Computed values

| Crystal | Space group | Case | measured | Theory | Result |
|---|---|---|---|---|---|
| Cs₂AgAlF₆ | Fm3̄m | - | - | r2SCAN meta-GGA | total magnetic moment per atom 0.00 Bohr magnetons per atom |
| SnAs₂O₇ | P2₁/c | - | - | r²SCANh | theoretical energy band gap 4.38 eV |
| Cs3Tl2Cl5 | P-1 | - | - | r²SCAN+rVV10 | total magnetic moment per atom 0.00 Bohr magnetons per atom |
| Tl₂Ag₂HfSe₄ | P4₂/nnm | - | - | HSE06 hybrid DFT | theoretical energy band gap 1.95 eV |
| ZnNi(CN)₂ | R3m | - | - | r2SCAN meta-GGA | density ρ 4.24 g/cm^3; formation energy with respect to competing phases 406 meV/atom; crystal binding energy relative to isolated atoms 4.86 eV/atom; density of states at the Fermi energy 0.15 per eV per atom |
| VBrCl₂ | C2/m | - | - | r²SCAN+U | density ρ 3.25 g/cm^3; formation energy with respect to competing phases 10 meV/atom |
| calcite-type FeBO₃ | - | start: r²SCAN | - | spin-polarised G0W0@r²SCAN (with PBEsol+U's spin-orbit coupling added) | spin–orbit-corrected G₀W₀(r²SCAN) bandgap 3.25 eV; conduction band edge spin splitting (r2SCAN+G0W0 with SOC) 0.00 eV; E(lowest empty d) − E_CBM (G₀W₀/r²SCAN + SOC) 0.00 eV |
| Rb₃ZnH₅ | I4/mcm | - | - | r2SCAN meta-GGA | density ρ 3.05 g/cm^3; formation energy with respect to competing phases 0 meV/atom; crystal binding energy relative to isolated atoms 2.02 eV/atom |
| Ag₃CoF₆ | P2₁/c | - | - | r²SCAN+U | theoretical smallest valence-to-conduction band separation at the same k-point 1.15 eV |
| RbTl2SbF6 | P1 | - | - | r²SCAN+rVV10 | volume per atom 19.4 Å³ per atom |
| SrMgSn | Pnma | - | volume 29.35 Å³/atom (diffraction) | r2SCAN meta-GGA | volume per atom 29.6 Å³ per atom |
| Mn₂Zn₄As₂Te₃ | I4̄m2 | - | - | r2SCAN meta-GGA | volume per atom 24.7 Å³ per atom |
| NiAs-type IrSn | P63/mmc | - | - | r2SCAN meta-GGA | density ρ 13.30 g/cm^3; formation energy with respect to competing phases -20 meV/atom; crystal binding energy relative to isolated atoms 5.45 eV/atom; density of states at the Fermi energy 0.37 per eV per atom |
| ThOs₄As₁₂ | Im3̄ | - | - | r2SCAN meta-GGA | formation enthalpy -0.44 eV/atom |
| CsLiZnS2 | I-4m2 | - | - | r2SCAN meta-GGA | electronic dielectric permittivity ε_el (r2SCAN meta-GGA) 4.29 |
| CoFe₂S₆ | P1̄ | - | - | r²SCAN+rVV10 | theoretical energy band gap 0.00 eV |
| BaMnTeO₆ | Imma | - | - | r²SCAN+U | formation enthalpy -1.95 eV/atom |
| KMgP | P4/nmm | - | - | r²SCAN+rVV10 | theoretical energy band gap 2.32 eV |
| Na₂AgAs | Cmcm | - | - | r2SCAN meta-GGA | electronic dielectric permittivity ε_el (r2SCAN meta-GGA) 9.65 |
| RaCrF₆ | R3̄m | - | - | r²SCAN+rVV10 | formation enthalpy -3.42 eV/atom |
| LiAlSiO₄ | I4̄ | - | - | r²SCAN+D4 | total magnetic moment per atom 0.00 Bohr magnetons per atom |
| rhombohedral Ba₂BiSbO₆ | - | - | - | HSE06 hybrid DFT | theoretical energy band gap 2.87 eV |
| Gd2MgTe4 | Imma | - | - | r2SCAN meta-GGA | density ρ 6.11 g/cm^3; formation energy with respect to competing phases 61 meV/atom; crystal binding energy relative to isolated atoms 4.12 eV/atom |
| KVH₃ | P6₃/mmc | - | - | r2SCAN meta-GGA | volume per atom 14.6 Å³ per atom |